DFT results

formula & symmetry & system & functional & remark & B$_{0}$ [GPa] & lab value \\
\hline
Pd$_{3}$Ru & Pm$\bar{3}$m & - & SevenNet-l3i5 (machine-learned potential) & - & 195 & - \\
InAgO & C2/c & - & PBEsol & - & 57 & - \\
HfSn2SiO8 & Cmm2 & - & PBEsol & - & 221 & - \\
rock salt NbC & Fm$\bar{3}$m & - & LDA & - & 337 & bulk modulus = 320 GPa (298 K, isothermal) \\
B2 IrAl & - & - & PBE & - & 231 & - \\
Ni$_{3}$Si & Pm$\bar{3}$m & - & PBE & - & 212 & - \\
ordered In$_{0.5}$Al$_{0.5}$N & P3m1 & on the lattice of ScAlN2 & PBE & - & 190 & - \\
ScCuTe$_{2}$ & P3m1 & - & PBE & - & 55 & - \\
SbTaF$_{8}$ & P2/m & - & SevenNet-0+D3(BJ) (machine-learned potential) & - & 25 & - \\
IrMnS$_{4}$ & P2$_{1}$/c & - & MACE-MPA-0 (machine-learned potential) & - & 176 & - \\
ordered Cd$_{0.875}$Zn$_{0.125}$Te & P3m1 & - & PET-OMat-S (machine-learned potential) & - & 34 & - \\
galena (PbS) & Fm$\bar{3}$m & started as R3m & r²SCAN & - & 61 & bulk modulus = 62.8 GPa (rocksalt (B1)) \\
GaBNP & P3m1 & - & PBE & - & 156 & - \\
rock-salt YSb & Fm-3m & on the lattice of YBi & MACE-MPA-0 (machine-learned potential) & - & 46 & unstrained YSb (NaCl type, Fm-3m): bulk modulus = 66 GPa \\
Cu2O & Pn-3m & - & r²SCAN & - & 127 & bulk modulus = 112 GPa (cuprite, simple cubic, quoted earlier experiment) \\
wurtzite AlAs & P63mc & on the lattice of GaAs & MACE-MPA-0 (machine-learned potential) & - & 82 & unstrained AlAs (F-43m): bulk modulus = 78.1 GPa \\
LuGaAl2O6 & R3 & - & MACE-MPA-0 (machine-learned potential) & - & 192 & - \\
rock salt ScP & - & - & MACE-MPA-0 (machine-learned potential) & - & 102 & - \\
NiCu2Al & R3m & - & EAM (force field) & doubtful: it relaxed to a cell whose proportions differ from the given one's by over 8% & 77 & - \\
TaNb$_{2}$C$_{3}$ & Immm & - & PET-MAD-S 1.6 (machine-learned potential) & - & 230 & - \\
InSe & I4/mcm & - & PBEsol & - & 29 & InSe (3-layer polytype, R3m): bulk modulus = 35 GPa (ultrasonic measurement) \\
CsH$_{2}$SbO$_{4}$ & P2$_{1}$ & - & PBE & - & 15 & - \\
Ti$_{2}$Ru$_{4}$NiAl$_{3}$ & P4mm & - & PET-OMat-S (machine-learned potential) & - & 189 & - \\
In$_{2}$Ga$_{3}$As$_{3}$Bi$_{2}$ & R3m & - & PET-OMat-S (machine-learned potential) & - & 39 & - \\
ZnSnPBi & I212121 & - & MACE-MPA-0+D3(BJ) (machine-learned potential) & doubtful: it relaxed to a cell whose proportions differ from the given one's by over 8% & 57 & - \\
BeFeCo$_{2}$ & P4/mmm & - & PET-OMat-S (machine-learned potential) & - & 169 & - \\
LiMg$_{2}$Zn & Fm$\bar{3}$m & on the lattice of LiMg2Hg & vdW-DF-C09 & - & 37 & - \\
Bi2InGaO6 & P-6m2 & - & SevenNet-0+D3(BJ) (machine-learned potential) & - & 143 & - \\
CuFeHf$_{2}$O$_{6}$ & R3 & - & MACE-MPA-0 (machine-learned potential) & - & 149 & - \\
Hf$_{2}$TaNiSi$_{4}$ & Pm & - & MACE-MPA-0 (machine-learned potential) & - & 164 & - \\
rutile GeO2 & P42/mnm & - & PBE & - & 204 & bulk modulus = 265 GPa (rutile, single crystal, isothermal, K' assumed 4, diamond anvil cell XRD) \\
K$_{2}$LiOs$_{2}$O$_{6}$ & R$\bar{3}$ & - & SevenNet-l3i5 (machine-learned potential) & - & 67 & - \\